Simulation summary

When a substitutional vanadium impurity at the manganese site in β-manganese(IV) oxide (1-in-8 replacement) is calculated with PBEsol, the lattice constant a is 4.401 Å, the lattice constant c is 2.818 Å, the mean distance from the doped site to its 6 nearest neighbours is 1.869 Å and the change in volume per atom is 0.996 %.
When plumbous fluoride (PbF2) (R-3m) (-3% biaxial strain in the (111) plane) is calculated with PBEsol, the lattice constant a is 4.041 Å and the lattice constant c is 10.58 Å.
When a substitutional zirconium impurity at the niobium site in niobium monophosphide (NbP) (I41md) (1-in-18 replacement) is calculated with r2SCAN, the lattice constant a is 3.346 Å, the lattice constant c is 11.52 Å, the mean distance from the doped site to its 6 nearest neighbours is 2.598 Å and the change in volume per atom is 0.949 %.
When tetragonal molybdenum(IV) oxide is calculated with PBEsol, the lattice constant a is 4.616 Å, the lattice constant c is 3.159 Å, the density is 6.313 g/cm³, the mean distance to the nearest neighbour is 1.990 Å and the shortest distance between two atoms is 1.990 Å. Measurements on it find a = 4.847, c = 2.814 Å (diffraction). Measurements on MoO2 (P21/c) find a density of 6470 kg/m³, or 6.47 g/cm³ (298 K).
When a two-dimensional (2D) nanosheet of ordered WSe0.25S1.75 is calculated with PBEsol, the lattice constant a is 6.320 Å and the height between the outermost atoms is 3.296 Å.
When stannite Cu2CdGeSe4 (I-42m) is calculated with PBEsol, the lattice constant a is 5.739 Å, the lattice constant c is 11.03 Å, the density is 5.741 g/cm³, the mean distance to the nearest neighbour is 2.422 Å and the shortest distance between two atoms is 2.386 Å. When it is measured, a = 5.75 Å and the density is 5.45 g/cm³ (α, stannite type).
When a substitutional arsenic impurity at the sulfur site in ordered CdS0.5Se0.5 (P3m1) (1-in-9 replacement) is calculated with PBE, the lattice constant a is 4.298 Å, the lattice constant c is 7.029 Å, the mean distance from the doped site to its 4 nearest neighbours is 2.616 Å and the change in volume per atom is 0.647 %.
When InBP2 (R3m) is calculated with PBE, the lattice constant a is 3.683 Å and the lattice constant c is 18.93 Å.
We ran PBEsol on a substitutional gallium impurity at the titanium site in anatase titanium(IV) oxide (I41/amd) (1-in-10 replacement) and found that its lattice constant a is 3.779 Å, its lattice constant c is 9.547 Å, its mean distance from the doped site to its 6 nearest neighbours is 1.970 Å and its change in volume per atom is 0.114 %.
When Ba2ZrPbO6 (P4/mmm) is calculated with r2SCAN, the lattice constant a is 4.250 Å, the lattice constant c is 8.459 Å, the density is 7.273 g/cm³, the mean distance to the nearest neighbour is 2.282 Å and the mean distance from Pb to its 6 nearest neighbours is 2.136 Å.
When Zn substituting for Ga (next to 4 As) in Ga3AlSb2As2 (P-4m2) (16.7% Zn) is calculated with PBEsol, the lattice constant a is 4.162 Å, the lattice constant c is 11.84 Å, the mean distance from the doped site to its 4 nearest neighbours is 2.462 Å and the change in volume per atom is -0.750 %.
We ran PBE on BiAlO3 (R3m) and found that its lattice constant a is 5.421 Å, its lattice constant c is 6.803 Å, its density is 8.172 g/cm³, its mean distance to the nearest neighbour is 1.958 Å and its mean distance from Bi to its 3 nearest neighbours is 2.277 Å. In the lab, BiAlO3 (perovskite, R3c) shows a density of 8.201 g/cm³ (from unit-cell volume).
We ran PBEsol on wolframite nickel tungsten oxide and found that its lattice constant a is 4.527 Å, its lattice constant b is 5.618 Å, its lattice constant c is 4.889 Å, its density is 8.188 g/cm³, its mean distance to the nearest neighbour is 1.875 Å and its β of the conventional cell is 90.14 °. In the lab, it shows a = 4.599, b = 5.664, c = 4.91 Å (powder X-ray diffraction, on the paper's own axes).
When Zn substituting for Ga in wurtzite GaN (P63mc) (12.5% Zn) is calculated with PBE, the lattice constant a is 3.219 Å, the lattice constant c is 5.272 Å, the mean distance from the doped site to its 4 nearest neighbours is 2.021 Å and the change in volume per atom is 0.589 %.
When Pb4CdSTe4 (R3m) is calculated with r2SCAN, the lattice constant a is 4.479 Å, the lattice constant c is 54.71 Å, the density is 7.776 g/cm³, the mean distance to the nearest neighbour is 3.125 Å and the shortest distance between two atoms is 3.030 Å.
When a substitutional tin impurity at the antimony site in In2AlP2Sb (Imm2) (1-in-5 replacement) is calculated with PBEsol, the lattice constant a is 4.097 Å, the lattice constant b is 4.246 Å, the lattice constant c is 18.21 Å, the mean distance from the doped site to its 4 nearest neighbours is 2.678 Å and the change in volume per atom is -0.094 %.
When WMo2CrN4 (P-3m1) is calculated with PBE, the lattice constant a is 2.838 Å and the lattice constant c is 11.13 Å.
When ordered Al0.75In0.25P0.25As0.75 (Pm) is calculated with PBEsol, the lattice constant a is 6.647 Å, the lattice constant b is 4.031 Å and the lattice constant c is 6.983 Å.
When a substitutional nitrogen impurity at the carbon site (site 6 of 8) in TiSiC2 (P3m1) (1-in-24 replacement) is calculated with PBEsol, the lattice constant a is 3.166 Å, the lattice constant c is 21.23 Å, the mean distance from the doped site to its 4 nearest neighbours is 1.964 Å and the change in volume per atom is -0.417 %.
When Ca substituting for Y in YGaN2 (P-4m2) (1 in 8) is calculated with PBEsol, the lattice constant a is 3.447 Å, the lattice constant c is 4.854 Å, the mean distance from the doped site to its 4 nearest neighbours is 2.283 Å and the change in volume per atom is -0.109 %.
When BaPbTi2O6 (I4mm) is calculated with LDA, the lattice constant a is 5.520 Å, the lattice constant c is 7.978 Å, the density is 7.328 g/cm³, the mean distance to the nearest neighbour is 2.043 Å and the mean distance from Ti to its 6 nearest neighbours is 1.971 Å.
We ran PBEsol on a substitutional lead impurity at the indium site (site 3 of 4) in ordered In0.8Ga0.2Sb (Cm) (1-in-12 replacement) and found that its lattice constant a is 7.915 Å, its lattice constant b is 4.568 Å, its lattice constant c is 18.93 Å, its mean distance from the doped site to its 4 nearest neighbours is 2.945 Å and its change in volume per atom is 1.377 %.
We ran PBE on a substitutional cadmium impurity at the lithium site in LiPt2 (Fd-3m) (1-in-8 replacement) and found that its lattice constant a is 7.449 Å, its mean distance from the doped site to its 16 nearest neighbours is 3.144 Å and its change in volume per atom is 0.694 %.
When ordered Sb2Se1.5Te1.5 (Pm) is calculated with PBE+D3(BJ), the lattice constant a is 7.192 Å, the lattice constant b is 4.149 Å, the lattice constant c is 9.984 Å, the density is 6.350 g/cm³, the mean distance to the nearest neighbour is 2.881 Å and the β of the conventional cell is 103.7 °.
When monoclinic caustic soda is calculated with PBEsol, the lattice constant a is 3.407 Å, the lattice constant b is 3.371 Å and the lattice constant c is 5.655 Å.
When SrCaSi (Pnma) is calculated with PBEsol, the lattice constant a is 7.979 Å, the lattice constant b is 4.891 Å and the lattice constant c is 9.016 Å. Experimentally, it has a = 8.108, b = 4.944, c = 9.17 Å (single crystal, single-crystal X-ray diffraction, on the paper's own axes).
We ran PBEsol on TiVGe2 (Imm2) and found that its lattice constant a is 3.173 Å, its lattice constant b is 7.943 Å, its lattice constant c is 4.718 Å, its density is 6.817 g/cm³, its mean distance to the nearest neighbour is 2.583 Å and its shortest distance between two atoms is 2.562 Å.
We ran LDA on a substitutional antimony impurity at the germanium site (next to 3 Ge and 1 Si) in GeSi2 (P3m1) (1-in-12 replacement) and found that its lattice constant a is 3.875 Å, its lattice constant c is 19.19 Å, its mean distance from the doped site to its 4 nearest neighbours is 2.574 Å and its change in volume per atom is 1.397 %.
We ran PBE on BiFeO2S (P4mm) and found that its lattice constant a is 3.814 Å and its lattice constant c is 5.670 Å.
We ran PBEsol on AgCu (P3m1) and found that its lattice constant a is 2.742 Å, its lattice constant c is 8.727 Å, its density is 10.02 g/cm³, its mean distance to the nearest neighbour is 2.591 Å and its shortest distance between two atoms is 2.485 Å. Measurements on AgCu (amorphous) find a density of 9.75 g/cm³ (metallic glass).
When a substitutional carbon impurity at the germanium site (site 2 of 3) in ordered Ge0.375Si0.625 (Pm) (1-in-12 replacement) is calculated with r2SCAN, the lattice constant a is 6.658 Å, the lattice constant b is 3.855 Å, the lattice constant c is 6.655 Å, the mean distance from the doped site to its 4 nearest neighbours is 2.033 Å and the change in volume per atom is -4.070 %.
When RhCuAl4 (I422) is calculated with PBEsol, the lattice constant a is 5.980 Å and the lattice constant c is 4.998 Å.